First-principles data

With r2SCAN, we obtain for monoclinic sodium titanium oxide Na2TiO3 (space group C2/c) a calculated energy band gap of 3.8 eV.

Calculations on tetragonal GaAlBi2 intermetallic (space group P-4m2) (+2% uniaxial strain along [001], other dimensions held) with PBE yield an E_strained − E_unstrained of 2.203 meV per atom and a uniaxial stress (+ tensile, − compressive) of 0.984 GPa.

With PBEsol, we obtain for trigonal Cd4Hg2SeTe5 (space group P3m1) (+1.2% biaxial strain in the (0001) plane) an average volume per atom of 34 A^3/atom.

With optB88-vdW, we obtain for YBCO (YBa2Cu3O7) (+2% uniaxial strain along [100]) (remark: doubtful) a D(E) averaged from about 0.4 eV below to about 0.4 eV above EF of 0.305 states/eV per atom.

With mBJ, we obtain for monoclinic manganese iodide MnI2 (space group C2/m) (+3.6% uniaxial strain along [010], other dimensions held) (remark: doubtful) an average electron effective mass of 1.71 mₑ.

With PBE, we obtain for monoclinic iridium palladium nickel silicide IrPd2Ni5Si8 (space group Pm) (+1.5% uniaxial strain along [100]) an average volume per atom of 13 A^3/atom.

With PBE+U, we obtain for monoclinic lithium cobalt manganese oxide Li2CoMn3O8 (space group C2/m) an E_form of -2.0 eV per atom.

With LDA (VWN), we obtain for monoclinic MnGaSe2I (space group P2/m) (remark: not the ground state) a net magnetization of 0.9 Bohr magnetons per atom.

Calculations on monoclinic GaB4P5 (space group Cm) (+2.4% biaxial strain in the (001) plane) with GFN1-xTB (tight binding) yield a harmonic mean of the directional hole effective masses of 0.204 mₑ, an E_strained − E_unstrained of 12.95 meV per atom and a half-trace of the in-plane stress tensor (compression negative) of 6.007 GPa.

With r2SCAN, we obtain for Cu3AsS4 (space group Pmn21) (-1.6% biaxial strain in the (001) plane) an average volume per atom of 18 A^3/atom. Measurements on unstrained Cu3AsS4 (Pmn21) find a volume of 18.27 Å³/atom (diffraction).

Calculations on tetragonal LiCu4PAs2 (space group P4/mmm) with PET-OMAD-S (machine-learned potential) yield a lowest q = 0 optical phonon frequency ν_opt (minus sign if imaginary) of -81.54 cm⁻¹.

With PBE, we obtain for fcc Cu a D(E) averaged from about 0.2 eV below to about 0.2 eV above EF of 0.305 states/eV per atom, a Fermi-surface average of vF of 10.79 10⁵ m/s, a VRH shear modulus G of 53.55 GPa, an aggregate Young's modulus Y (VRH) of 142.3 GPa, a ν (Hill average) of 0.329 and a polycrystalline P-wave velocity of 4.855 km s⁻¹. As measured, Cu (Fm-3m) has a shear modulus of 48.3 GPa (293 K, isotropic aggregate), a Young's modulus of 124 GPa (fcc), a Poisson's ratio of 0.33 (fcc, approximate) and a longitudinal speed of sound of 4759 m/s (293 K).

Calculations on rhombohedral titanium germanide TiGe (space group R-3m) with PBE yield a D(E) averaged from about 0.2 eV below to about 0.2 eV above EF of 0.882 states/eV per atom.

With revPBE, we obtain for NiP2S4 (space group C2/m) (on the lattice of NiV2S4) a D(E) averaged from about 0.2 eV below to about 0.2 eV above EF of 0.412 states/eV per atom.

Calculations on orthorhombic sodium antimonide Na3Sb (space group Pmm2) with r2SCAN yield a lattice constant a of 3.448 Å, a b of 5.409 Å, a c-axis lattice parameter of 6.064 Å, a density ρ of 2.801 g/cc, a mean distance to the closest neighbouring atom of 3.256 Å and a minimum distance from Sb to its nearest neighbors of 3.209 Å. Measurements on Na3Sb (hexagonal, P63/mmc) find a density of 2.67 g/cm³ (calculated density).

Calculations on pyrite-type PtBi2 (space group Pa-3) with PET-OMAD-S (machine-learned potential) yield a polycrystalline P-wave velocity of 3.043 km s⁻¹, a polycrystalline shear wave velocity of 1.427 km s⁻¹ and a Debye temperature from elastic constants of 163.0 K. In the lab, it shows a Debye temperature of 199 K (cubic beta phase, single crystal, calorimetric, relaxation calorimetry).